First-principles data

formula & space group & expt. & theory & result \\
\hline
Cs2SiS3 & C2/m & - & HSE06 & calculated smallest valence-to-conduction band separation at the same k-point 4.08 eV; calculated band gap including spin-orbit coupling 4.04 eV \\
AgPS3 & C2/m, #12 & volume 21.13 Å³/atom (diffraction) & r²SCAN & V/N 22.3 Å3/atom \\